Calculated properties

LaBiS3 (P21/m) by r2SCAN+rVV10 -> modulus of rigidity (G) 26.7 GPa, Young modulus 70.4 GPa, Poisson's ratio 0.32, crystallographic density Dx 5.68 g cm⁻³, K 63.5 GPa, universal anisotropy factor AU 1.0
Ni₄MnCa₂Ge₃ (P4̄m2) by DFT (r2SCAN) -> partial DOS of Ca 3d states at EF per eV and Ca atom 0.30, partial DOS of Mn 3d states at EF per eV and Mn atom 0.23, partial DOS of Ni 3d states at EF per eV and Ni atom 0.54, partial DOS of Ge 4s states at EF per eV and Ge atom 0.032, partial DOS of Ge 4p states at EF per eV and Ge atom 0.49
Ti2Pt2InAl (P-6m2) by DFT (r2SCAN) -> average partial charge on titanium by Bader partitioning 1.31 e, average partial charge on platinum by Bader partitioning -2.29 e, average partial charge on indium by Bader partitioning 0.36 e, average partial charge on aluminum by Bader partitioning 1.59 e
C₆H₈Br₂HgN₂ (P1̄) by DFT (r2SCAN) -> r2SCAN gap without SOC 3.04 eV
UMnLi₂Te₄ (P2/m) by r2SCAN+rVV10 -> magnitude of the Mn spin magnetic moment with spin-orbit coupling 4.48 μB, magnitude of the U spin magnetic moment with spin-orbit coupling 2.12 μB, net spin magnetisation including spin-orbit coupling 6.93 μB per formula unit
HgI2 (I41/amd) by r2SCAN+rVV10 -> mean atomic volume 40.2 Å3/atom [expt.: volume 39.67 Å³/atom (200 K, diffraction)]
Sn₂MgTe₄ (C2/m) by r2SCAN+rVV10 -> calculated Eg 0.10 eV
Sr5OSe4 (I4) by r2SCAN+rVV10 shifted to the HSE06 gap -> direct optical absorption onset E_onset at 1 μm⁻¹ 3.70 eV, calculated absorption edge offset above Eg 0.40 eV, direct optical absorption onset E_onset at 10 μm⁻¹ 3.92 eV, α at 589 nm (direct transitions only) 0.00 per μm, ideal solar conversion efficiency of a 0.5 micron thick PV cell without phonon-assisted absorption 0.6 %
MnGeO₄ (Cmmm) by r2SCAN+U -> conduction-band effective mass 0.49 m0
Ga₂InLa₅ (I4/mcm) by DFT (r2SCAN) -> net spin moment 0.14 μB per atom
AuCu3-type Pd₃La by DFT (r2SCAN) -> average Bader volume per La atom 18.1 Å³, average Bader volume per Pd atom 18.7 Å³
FeCdTlCl₅ (C2/c) by r2SCAN+U+rVV10 -> energy separation to the next valence band of the same spin 0.00 eV
ZnY₆S₅ (C2/m) by DFT (r2SCAN) -> stiffness coefficient c46 22.6 GPa
AlY₂Ca (Immm) by DFT (r2SCAN) -> unscreened free-electron (Drude) plasma energy 2.72 eV, smallest eigenvalue of the unscreened plasma frequency tensor 1.84 eV, lowest plasmon energy ħω_pl 11.92 eV, solar absorptance of an opaque sample 44 %, VLT (10 nm film) 30 %, spectral width of the hyperbolic regime 0.00 eV
MnFe2Rh (I-4m2) by DFT (r2SCAN) -> imaginary part of the interband dielectric function at 0.5 eV 48, imaginary part of the interband dielectric function at 0.75 eV 46, imaginary part of the interband dielectric function at 1 eV 38, imaginary part of the interband dielectric function at 1.25 eV 44, imaginary part of the interband dielectric function at 1.5 eV 36, imaginary part of the interband dielectric function at 2 eV 29
CrAl₁₈Y₉Ca₃SiO₄₈ (P1) by r2SCAN+U -> mh* at 15° from [111̄] 11 m0, mh* at 20° from [11̄0] 15 m0, effective mass of holes at 21° to the ab-plane normal 22 m0
Hg₂CuTeO₆ (C2/m) by r2SCAN+U -> tellurium 5p occupation number per atom 1.3, centre of gravity of the occupied Te 5p states with respect to the top of the valence band -5.77 eV, oxygen 2p occupation number per atom 5.1, centre of gravity of the occupied O 2p states with respect to the top of the valence band -2.91 eV
SnIn₃Na₃O₈ (R3̄m) by DFT (r2SCAN) -> mh* (ab plane) 2.9 m0
Sn₄AlSb₅ (R3m) by r2SCAN+rVV10 -> Al–Sb nearest-neighbor distance 2.62 Å, Sn–Sb nearest-neighbor distance 2.81 Å
Ni₂Ce (Fd3̄m) by DFT (r2SCAN) -> stiffness coefficient c11 183 GPa, stiffness coefficient c12 110 GPa, stiffness coefficient c44 50.1 GPa
Sr₂KAtO₆ (R3̄) by DFT (r2SCAN) -> average Bader volume per K atom 17.8 Å³, average Bader volume per Sr atom 18.6 Å³, average Bader volume per At atom 11.1 Å³, average Bader volume per O atom 16.6 Å³
GaZn₄Ni₁₅ (P4/mmm) by DFT (r2SCAN) -> magnetization 0.36 T, spin polarisation P(EF) -60 %
bismuth diselenide (BiSe₂) (C2/m) by DFT (r2SCAN) -> r2SCAN gap without SOC 0.53 eV
ZrRh4Zn2Si (P4/mmm) by DFT (r2SCAN) -> imaginary part of the interband dielectric function at 0.5 eV 13, imaginary part of the interband dielectric function at 0.75 eV 43, imaginary part of the interband dielectric function at 1 eV 31, imaginary part of the interband dielectric function at 1.25 eV 25, imaginary part of the interband dielectric function at 1.5 eV 24, imaginary part of the interband dielectric function at 2 eV 22